VTiHfN₃ [P3m1, #156]; SevenNet-l3i5 (machine-learned potential); shear modulus (Hill average) 87.23 GPa; Young's modulus (Hill average) 234.5 GPa; elastic constant C11 363.5 GPa; elastic constant C12 209.6 GPa; elastic constant C13 195.9 GPa; elastic constant C33 335.4 GPa
WTaS₄ [P-6m2, #187], (0001) in-plane biaxial strain of +1%, no out-of-plane cell relaxation; PBE+D3(BJ); density of states within about 0.2 eV of the Fermi level 0.393 states/eV per atom
Ta3NbAl4 [I4/mmm]; SevenNet-l3i5 (machine-learned potential); formation energy -0.3 eV per atom
TaTe₄ [P4/mcc, #124]; optB88-vdW; bulk modulus 36 GPa
γ-TiH [P42/mmc], at 5 GPa; LDA; density of states within about 0.2 eV of the Fermi level 0.574 states/eV per atom; mean Fermi velocity 2.615 10⁵ m/s
B₃PAs₂ [Imm2, #44], (100) in-plane biaxial strain of +2.4%, no out-of-plane cell relaxation; r2SCAN; energy relative to the unstrained cell 18.03 meV/atom; mean in-plane stress, positive in tension 8.872 GPa
NbWS₂Se₂ [P3m1, #156]; PET-OMat-S (machine-learned potential) (remark: doubtful: it includes the strain energy of another functional's geometry); formation energy -0.8 eV per atom
ZnCdSSe [P3m1, #156]; TPSS; calculated band gap 0.8 eV [experiment: Cd0.5Zn0.5S0.5Se0.5 (wurtzite, P63mc): band gap = 2.45 eV (film, 300 K, optical transmission)]